First-principles data

We ran HSE06 on TmAgSe2 (space group No. 113) (remark: doubtful) and found that its theoretical bandgap is 1.33 eV.

When WAlO4 (space group No. 65) (-1.5% uniaxial strain parallel to [010]) is calculated with r2SCAN+SOC, the D(E) averaged from about 0.2 eV below to about 0.2 eV above E_F is 0.166 states/eV per atom.

We ran DD-r2SCANH on Al4PAsSb2 (space group No. 121) and found that its theoretical bandgap is 1.70 eV.

We ran AK13 on Rb2PbSe2 (space group No. 72) (in the unit cell of Rb2PbTe2) and found that its theoretical smallest valence-to-conduction band gap at the same k-point is 2.696 eV.

When Sn6SSeTe4 (space group No. 8) is calculated with HSE06, the theoretical bandgap is 0.30 eV.

When HfNb3N4 (space group No. 12) is calculated with PET-MAD-S 1.6 (machine-learned potential), the formation enthalpy is -1.25 eV atom⁻¹.

We ran PBEsol on Mn13Co2 (space group No. 12) (remark: doubtful) and found that its V/N is 10.5 Å3/atom.

We ran HSE06+BSE on SiHBr3 (space group No. 173) (at 2 gigapascals) and found that its binding energy E_bind of the lowest momentum-direct exciton is 1.336 eV, its energy of the lowest optically active exciton is 4.787 eV and its index of refraction at 589 nm (excitons included) is 1.960.

We ran DD-RSH-CAM on PbCd2SSe2 (space group Cm) and found that its theoretical bandgap is 2.68 eV.

We ran LDA on Mg2Ag3Cd3 (space group P-6m2) (+0.8% uniaxial strain along [1-100]) and found that its theoretical bandgap is 0.00 eV.

We ran PET-OMat-S (machine-learned potential) on Mn2PdAu3 (space group No. 65) (remark: doubtful: it relaxed to a cell whose proportions differ from the given one's by over 8%) and found that its formation enthalpy is -0.15 eV atom⁻¹.

When Y2SSe2 (space group R3m) is calculated with vdW-DF2, the formation enthalpy is -2.05 eV atom⁻¹.

We ran rSCAN on Ni2Au (space group No. 164) and found that its D(E) averaged from about 0.2 eV below to about 0.2 eV above E_F is 1.127 states/eV per atom, its Fermi-surface average of v_F is 2.917 10⁵ m/s, its spin polarisation in the vicinity of the Fermi level is -73.77 % and its largest on-site spin moment is 0.751 μ_B.

When MnCo3 (space group No. 194) is calculated with WC (remark: doubtful: it includes the strain energy of another functional's geometry), the energy per atom referenced to the R-3m structure is 3.97 meV atom⁻¹.

We ran SevenNet-l3i5 (machine-learned potential) on La3SO3 (space group No. 148) and found that its elastic constant C44 is 35.15 GPa, its polycrystalline Poisson's ratio ν (Hill average) is 0.302, its v_L (polycrystal) is 4.775 km/s, its transverse elastic wave velocity in the polycrystal is 2.543 km/s and its Debye temperature from elastic constants is 303.0 K.

We ran PET-OMat-S (machine-learned potential) on Fe5Pt4Mn (space group No. 123) and found that its lowest zone-center optical phonon frequency (negative if imaginary) is 45.82 cm-1.

When SrLi2Se2 (space group No. 141) is calculated with LDA (remark: doubtful: it includes the strain energy of another functional's geometry), the formation enthalpy is -1.43 eV atom⁻¹.

We ran SevenNet-0 (machine-learned potential) on GaLuO3 (space group Cmcm) (remark: without LO-TO splitting) and found that its maximum zone-center phonon frequency (no LO-TO splitting) is 628 cm-1.

When zirconium ditelluride (space group No. 166) is calculated with r2SCAN+D3(BJ), the formation enthalpy is -1.05 eV atom⁻¹. In experiments on ZrTe2 (P-3m1), the formation enthalpy is -294.1 kJ/mol (powder, 298.15 K, fluorine combustion calorimetry).

When C18H19I2FeN6O3S2 (space group No. 9) is calculated with LDA, the largest on-site spin moment is 3.907 μ_B.

We ran EV93 on CuNbO3 (space group No. 148) (remark: doubtful) and found that its hole effective mass (harmonic mean over directions) is 4.750 m₀.

We ran PET-OMAD-S (machine-learned potential) on TaRuCo2 (space group P4/mmm) (+1.2% uniaxial strain along [100]) and found that its V/N is 12.6 Å3/atom.

When NbPt (space group Pmma) is calculated with LAK, the theoretical bandgap is 0.00 eV. As measured, NbPt (phase not stated) has a band gap of 0 eV (a metal, no gap).

We ran HSE06 on kesterite-type CZTS (at 4 gigapascals) and found that its theoretical bandgap is 1.61 eV.

When BaIn2SnO6 (space group R-3) is calculated with PBEsol (remark: doubtful), the hole effective mass (harmonic mean over directions) is 2.258 m₀.

We ran HSE06 on Ba2CuNi3P8 (space group No. 115) and found that its D(E) averaged from about 0.4 eV below to about 0.4 eV above E_F is 0.203 states/eV per atom.

We ran LDA on Ag3AuSe6 (space group No. 2) and found that its D(E) averaged from about 0.2 eV below to about 0.2 eV above E_F is 0.467 states/eV per atom.

When TaMo3SSe7 (space group No. 6) is calculated with rev-vdW-DF2, the V/N is 20.5 Å3/atom.

When InSeO3Cl (space group No. 11) is calculated with r²SCAN, the conduction-band effective mass is 0.45 m₀.

When ordered GaP0.5As0.5 (space group No. 8) ((010) biaxial strain, ε = +2%) is calculated with r²SCAN, the longest As bond length in the first coordination shell is 2.491 Å and the strain component in the direction normal to (010) is -0.912 %.

When Ba2NiF6 (space group No. 164) is calculated with WC, the largest on-site spin moment is 1.638 μ_B. Measurements on Ba2NiF6 (tetragonal, I4/mmm) find an ordered moment of 1.9 μB (for Ni, 4.2 K).

When ScCsTe2O8 (space group No. 164) is calculated with r²SCAN, the theoretical smallest valence-to-conduction band gap at the same k-point is 3.459 eV.